Compound  Space group  Case  expt.  Functional  Remark  Result
tetragonal TlSe  I4/mcm  -  band gap 0.74 eV (298 K)  WC  doubtful: the gap is so narrow that the bands may be crossed or inverted  computed VBM–CBM gap 0.08 eV
SrHfSb2  R-3m  Si substituting for Sb, 1 in 14  -  LDA  -  DOS near E_F (about ±0.4 eV) 0.270 states/eV per atom
CdI2-type nickel dioxide  -  -  -  PBE+D2  -  formation enthalpy -0.64 eV/atom
PtNiGeSi  P4mm  (1 1 0) facet, d_slab = 9.4 Å  -  GGA-PBE  -  computed VBM–CBM gap 0.00 eV
orthorhombic platinum monogermanide  -  -  -  LDA  -  DOS near E_F (about ±0.4 eV) 0.265 states/eV per atom
In3GaN4  Pm  Al substituting for Ga, 1 in 4  -  GGA-PBEsol  -  a-axis lattice constant 5.568 Å; length of lattice vector b 3.428 Å; c-axis lattice parameter 5.971 Å; ⟨d⟩ from the doped site to its 4 NNs 1.939 Å; lattice volume change on a per-atom basis -0.529 %
WMoS2Se2  P-6m2  -  WMoS2Se2 (alloy, P63/mmc): optical gap 1.74 eV (nanostructure, UV-Vis absorbance)  rev-vdW-DF2  -  computed width of the largest electronic gap close to E_F 0.902 eV; computed E_LUMO − E_HOMO 0.902 eV
AuScO2  P63/mmc  (10-10) surface, 8.4 Å film  -  WC  doubtful: it includes the strain energy of another functional's geometry  surface energy σ 0.95 J m⁻²
PtNi2Cu2Al5  P3m1  -  -  SevenNet-l3i5 (machine-learned potential)  -  formation enthalpy -0.51 eV/atom
Ti4NbRu5  P4/m  hafnium replacing titanium, 1/12 substitution  -  MACE-MPA-0 (machine-learned potential)  -  substitution energy E_sub 0.14 eV
Mo6SnS8  R-3  neutral S vacancy (3-fold site), 30-atom cell  -  GFN1-xTB (tight binding)  doubtful: the average over energy may be far from the value at the Fermi level itself, and can even change the other way  DOS near E_F (about ±0.4 eV) 0.628 states/eV per atom
Ge2N2O  Cmc21  (110) surface, 14.8 Å film  -  PBE0@PBE  -  computed min. direct gap 4.475 eV
PbSnSSe  R3m  (11-20) facet, d_slab = 6.3 Å  -  GGA-PBEsol  -  surface energy σ 0.46 J m⁻²
Nb4CrN5  I4/mmm  -  -  SevenNet-0 (machine-learned potential)  not the ground state  formation enthalpy -0.89 eV/atom
NbC  -  (110) film, about 13 Å thick, with Ti for the outermost Nb  -  GGA-PBEsol  -  E_vac − E_F 3.65 eV
SnGeSi  C2/m  -  -  MACE-MPA-0+D3(BJ) (machine-learned potential)  -  formation enthalpy 0.08 eV/atom